Computed values

* InB5P3As3 (space group Cm), +1.5% shear strain between [100] and [010]: SevenNet-0 (machine-learned potential) strain-induced change in total energy 0.406 meV per atom, stress in shear 0.603 GPa
* C9H8BrNO (space group P-1), at 2 GPa: r2SCAN+D3(BJ) volume per atom 9.0 Å^3/atom; vs experimental value: C9H8BrNO (P-1) at ambient pressure: volume = 10.67 Å³/atom (298 K, diffraction)
* CrPt (space group Pmma): WC (remark: not the ground state; doubtful) density of states N(E) averaged over approximately E_F ± 0.2 eV 0.923 states/eV per atom, Fermi-surface average of v_F 2.734 10⁵ m/s
* nickel platinum silicide (Ni3Pt5Si4) (space group I-42m), I-42m order with 75% unlike pairs: HSE (remark: doubtful: it includes the strain energy of another functional's geometry) formation enthalpy -0.71 eV atom⁻¹
* intermetallic LiNbFeSn (space group F-43m): GGA-PBEsol (remark: without LO-TO splitting) highest phonon wavenumber at q = 0 (without LO–TO splitting) 469 1/cm
* lithium metaarsenite (space group P4/nmm): TPSS reflectance R at λ = 589 nm 26.49 %, refractive index at 589 nm 2.969, imaginary refractive index (589 nm) 0.634, refractive index at 193 nm 1.567, imaginary refractive index (193 nm) 0.993
* Ti5Ni3 (space group P4/mmm), +2.4% biaxial strain in the (001) plane: SevenNet-0 (machine-learned potential) volume per atom 14.3 Å^3/atom
* Sc2InSbO6 (space group R3): r²SCAN computed bandgap 2.32 eV